LaCo4B (P6/mmm, hexagonal); PBE; magnetic moment 0.57 μB/atom [measured: saturation moment per atom 0.533 μB (CeCo4B type)]
Na2Ni2O4I (P2/m); r²SCAN; volume 14.7 Å³/atom
Li3SbO4 (P2/c, monoclinic); derived from r2SCAN and from AFQMC on cohesion (with the RPA's size correction); cohesive energy by AFQMC per volume 0.465 eV/Å³
Zr6BeSb2 (P-62m, hexagonal); r²SCAN; density 6.91 g/cm³; cohesive energy 5.39 eV/atom; states at Fermi level 0.423 per eV per atom
NaNi3BAs (P6/mmm, hexagonal); r²SCAN; calculated band gap 0.00 eV
Li2Lu2FeO5 (C2/m, monoclinic); r2SCAN+U; calculated band gap 3.28 eV
scrutinyite (PbO2), no spin; r²SCAN; volume 13.7 Å³/atom [measured: PbO2 (Pbcn): volume 13.49 Å³/atom (diffraction)]
CeCrTaO6 (Cm); PBE; volume 13.3 Å³/atom
La2VO5 (I4mm); r²SCAN; density 5.93 g/cm³; energy above competing phases 113 meV/atom; cohesive energy 6.64 eV/atom
Pb2PdI6 (P21/c); HSE06; calculated least direct gap 1.72 eV
GdPtAs (P63mc); r²SCAN; bulk modulus 117 GPa
CaSm3N (Pm-3m); the free ion's multiplets; free f ion's effective moment at 300 K 1.6 μB
CoPa2O6 (C2/c, monoclinic); r2SCAN+U; shear modulus 47 GPa; Young's modulus 129 GPa
La3Ni2Sn7 (Cmmm, orthorhombic); r²SCAN; formation energy -0.61 eV/atom
Co2OI2 (I4/mmm, tetragonal); r2SCAN+U+rVV10; density 5.61 g/cm³; energy above competing phases 108 meV/atom
FeVMoO7 (P-1, triclinic); r2SCAN+U; largest atomic moment 4.01 μB; magnetisation 0.00 T; lead of parallel spins over the best other order -5 meV per magnetic atom [measured: ordered moment 4 μB (for Fe, at 4 K, by neutron diffraction)]
LiOsWO6 (R3, rhombohedral); r2SCAN+rVV10; formation energy -1.86 eV/atom
LiDy4CoO8 (C2/m, monoclinic); r2SCAN+U; volume 11.3 Å³/atom
ScTa2C2 (R-3m); r²SCAN; density 10.70 g/cm³; energy above competing phases 2 meV/atom; cohesive energy 7.78 eV/atom; states at Fermi level 0.33 per eV per atom
pseudobrookite Fe2TiO5; PBE; volume 11.6 Å³/atom [measured: volume 11.32 Å³/atom (diffraction)]
SrAlBO4 (Cc, monoclinic); PBE; magnetic moment 0.00 μB/atom
TlCuTiF7 (P-1, triclinic); r2SCAN+U; density 5.33 g/cm³; energy above competing phases 37 meV/atom
RbK5O3 (P3m1, trigonal); r²SCAN; density 2.73 g/cm³; energy above competing phases 5 meV/atom; cohesive energy 2.65 eV/atom
AgNi3O2F6 (P-3m1, trigonal); r²SCAN; volume 12.6 Å³/atom
K2SnS3 (Cmc2_1, orthorhombic); r²SCAN; formation energy -1.07 eV/atom
MnMoF5 (C2/c, monoclinic); r2SCAN+U; density 3.22 g/cm³; energy above competing phases 113 meV/atom
CuSn3S6 (P-3m1); r²SCAN; formation energy -0.42 eV/atom
Ag2HgSnTe4 (I-4); r2SCAN+rVV10; bulk modulus 44 GPa
Na2RhO3 (C2/m); r²SCAN; formation energy -1.41 eV/atom
BaAgBi (P63/mmc); r²SCAN; density 7.50 g/cm³; energy above competing phases -69 meV/atom; cohesive energy 3.19 eV/atom; states at Fermi level 0.00 per eV per atom
NaLaS2 (Cmmm, orthorhombic); HSE06; calculated band gap 2.63 eV
Cs2AgSbCl6 (P4mm, tetragonal); r2SCAN+rVV10; magnetic moment 0.00 μB/atom